Simulation summary

Compound; Space group; System; experiment; Theory; Result
tetragonal MgS (magnesium sulfide); P4/nmm, tetragonal; P = 2 GPa; MgS (cubic, Fm-3m) at ambient pressure: density = 2.68 g/cm³ (298 K); DFT (PBEsol); "calculated density 2.528 g/cm^3; average nearest-neighbor distance ⟨dNN⟩ 2.478 Å; average of the 8 shortest interatomic distances from the Mg site 2.805 Å"
L11 NiCu; R-3m, rhombohedral; -; -; DFT (PBEsol); "calculated density 9.371 g/cm^3; average nearest-neighbor distance ⟨dNN⟩ 2.476 Å; lattice parameter along the a axis 2.476 Å; c 12.24 Å; average of the 12 shortest interatomic distances from the Ni site 2.483 Å"
A-type Y2O3; P-3m1; -; Y2O3 (cubic, Ia-3): density = 5.03 g/cm³ (theoretical density); r2SCAN meta-GGA; "calculated density 5.538 g/cm^3; average nearest-neighbor distance ⟨dNN⟩ 2.270 Å; lattice parameter along the a axis 3.656 Å; c 5.848 Å; d_min(Y–any atom) 2.197 Å"
sinoite (Si2N2O); -; -; density = 2.81 g/cm³ (orthorhombic, theoretical (full) density), a = 8.891, b = 5.478, c = 4.83 Å (diffraction, on the paper's own axes); DFT (PBEsol); "calculated density 2.779 g/cm^3; average nearest-neighbor distance ⟨dNN⟩ 1.669 Å; lattice parameter along the a axis 8.921 Å; b 5.518 Å; c 4.865 Å; average of the 4 shortest interatomic distances from the Si site 1.705 Å"
tetragonal SrAl2ZrO6 (strontium aluminum zirconium oxide); P4/mmm, tetragonal; -; -; DFT (PBEsol); "calculated density 5.467 g/cm^3; average nearest-neighbor distance ⟨dNN⟩ 1.978 Å; lattice parameter along the a axis 3.679 Å; c 7.378 Å; average of the 12 shortest interatomic distances from the Sr site 2.719 Å"
Pb2HfSnO6; P4/mmm; -; -; DFT-LDA; "calculated density 10.06 g/cm^3; average nearest-neighbor distance ⟨dNN⟩ 2.183 Å; lattice parameter along the a axis 4.067 Å; c 8.055 Å; average of the 6 shortest interatomic distances from the Sn site 2.019 Å"
LaScH6; R-3m; -; -; DFT (PBE); "calculated density 4.456 g/cm^3; average nearest-neighbor distance ⟨dNN⟩ 2.128 Å; lattice parameter along the a axis 3.670 Å; c 18.21 Å; average of the 8 shortest interatomic distances from the Sc site 2.150 Å"
tetragonal ScPb2NbO6 (scandium lead niobium oxide); P4/mmm, tetragonal; -; -; r2SCAN meta-GGA; "calculated density 7.982 g/cm^3; average nearest-neighbor distance ⟨dNN⟩ 2.145 Å; lattice parameter along the a axis 4.062 Å; c 8.171 Å; average of the 6 shortest interatomic distances from the Sc site 2.066 Å"
PbGa9; C2; -; -; DFT (PBEsol); "calculated density 7.141 g/cm^3; average nearest-neighbor distance ⟨dNN⟩ 2.689 Å; lattice parameter along the a axis 10.39 Å; b 6.590 Å; c 5.710 Å; angle β between the conventional lattice vectors a and c 97.02 °"
tetragonal CuSn2ZnO4 (copper tin zinc oxide); P4mm, tetragonal; -; -; r²SCAN+rVV10; "calculated density 6.334 g/cm^3; average nearest-neighbor distance ⟨dNN⟩ 2.030 Å; lattice parameter along the a axis 3.805 Å; c 7.794 Å; average of the 4 shortest interatomic distances from the Cu site 1.931 Å"
monoclinic InBN2; C2/m, monoclinic; -; -; rVV10; "calculated density 5.450 g/cm^3; average nearest-neighbor distance ⟨dNN⟩ 1.632 Å; lattice parameter along the a axis 12.69 Å; b 2.823 Å; c 5.635 Å; angle β between the conventional lattice vectors a and c 112.0 °"
6H-SiC; P63mc, hexagonal; relaxed from P63mc polymorph 2; density = 3.2 g/cm³ (α (6H)), a = 3.08, c = 15.12 Å (6H, 298 K); DFT (PBE); "calculated density 3.172 g/cm^3; average nearest-neighbor distance ⟨dNN⟩ 1.895 Å; lattice parameter along the a axis 3.095 Å; c 15.19 Å; d_min(Si–any atom) 1.894 Å"